First-principles data

* CaZrTeO₆ (space group P312, trigonal): DD-r2SCANH with spin-orbit coupling theoretical band gap 5.97 eV
* Ti2Ir3Au (space group P4/nmm), (001) surface: r2SCAN surface energy 1.19 J/m2
* LuCu₂InO₄ (space group P-3m1, trigonal): PBEsol magnetic moment 0.00 μB/atom
* ScBeAlC2 (space group P3m1), (0001) surface: r2SCAN (remark: may be polar) surface energy 2.11 J/m2
* Lu2YON2 (space group Immm): PBE magnetic moment 0.00 μB/atom
* TaRuH (space group Pmma): r2SCAN+rVV10 density 14.20 g/cm³, cohesive energy 6.02 eV/atom, states at Fermi level 0.64 per eV per atom
* LaTi3SnSb3 (space group P3m1): r2SCAN volume 25.2 Å³/atom
* Li₅Pt₂(0 1 0) slab (space group Cmmm, orthorhombic), another cut of the same face: PBE (remark: perhaps lowered by a distortion) surface energy 0.60 J/m2
* Si, doped with 10^18.4 cm⁻³ Ga, grown at 850 °C: HSE (25% exact exchange in Si, 33% in Ge) acceptor level 0.0513 eV
* LaCu₄Al₈ (space group I4/mmm, tetragonal): r2SCAN density 5.02 g/cm³, energy above competing phases 10 meV/atom, cohesive energy 4.04 eV/atom, states at Fermi level 0.24 per eV per atom
* Mg3Zn4Ge4TeO18 (space group P3): r2SCAN magnetic moment 0.00 μB/atom
* GdGaO₃ (space group Pnma, orthorhombic): r2SCAN largest atomic moment 6.86 μB, magnetisation 0.00 T, lead of parallel spins over the best other order -2 meV per magnetic atom
* alpha-MoSi2 (space group I4/mmm): r2SCAN volume 13.4 Å³/atom [measured: volume = 13.42 Å³/atom (diffraction)]
* C15 SrPd₂(1 1 1) slab: r2SCAN surface energy 1.02 J/m2
* cation-first In₂PSb/InAs interface with InAs under −0.65% strain: VASP (PBE) (remark: positive if it keeps its carrier in the second material) valence band offset -0.266 eV, conduction band offset 0.310 eV
* Rh₂Cu (space group P-3m1, trigonal): PBEsol volume 12.9 Å³/atom